First-principles data

According to PET-OMAD-S (machine-learned potential), GaAlAs2 (Pmc2_1) has a volume of 22.8 Å³/atom. According to DFT-PBE, L10 MnGa (P4/mmm) (+1% biaxial strain in the (001) plane) has a volume of 13.5 Å³/atom. According to CHGNet 0.3.0 (machine-learned potential), Zn2SeTe (R3m) (uniaxial [0001] strain of +1%) has a volume of 26.6 Å³/atom. According to DFT-PBE, YGaTe2H2 (Pmm2) has a volume of 20.8 Å³/atom. At the DFT-PBE level, PtNi3Si4 (Pm) (uniaxial [010] strain of -3%) shows a volume of 13.0 Å³/atom. At the RPBE level, BaPbOS (R3m) (uniaxial [0001] strain of +2%) shows a volume of 26.3 Å³/atom. When unstrained Ag2CO3 (P21/m) is measured, the volume is 12.57 Å³/atom (diffraction). At the DFT-PBEsol level, Ag2CO3 (P21/m) (+3% biaxial strain in the (100) plane) shows a volume of 12.7 Å³/atom. At the DFT-PBEsol level, selenospinel CuRh2Se4 (external pressure of 15 GPa) shows a volume of 17.1 Å³/atom. According to DFT-r2SCAN, TiSnSe4 (Cmmm) has a volume of 25.2 Å³/atom. According to DFT-PBE, ReRu2Si (Fm-3m) has a volume of 13.9 Å³/atom. At the PET-OMAD-S (machine-learned potential) level, RbC8 (Fddd) (+2.4% uniaxial strain along [010]) shows a volume of 13.4 Å³/atom. Experiment gives LaSn3 (Pm-3m) a volume of 27.34 Å³/atom (diffraction). At the PET-OMat-S (machine-learned potential) level, L12 LaSn3 (Pm-3m) shows a volume of 27.9 Å³/atom. According to r2SCAN+D3(BJ), WNbS4 (P-6m2) has a volume of 18.7 Å³/atom. At the PET-OMAD-S+D3(BJ) (machine-learned potential) level, ScSbSeTe2 (P2_1/m) (biaxially strained by -1.5% in the (001) plane) shows a volume of 26.6 Å³/atom. According to DFT-PBE, Ag2Cu2Al (R3m) (uniaxial [0001] strain of +2.4%) has a volume of 15.3 Å³/atom. According to rev-vdW-DF2, BaSnO2 (P4/nmm) has a volume of 19.8 Å³/atom.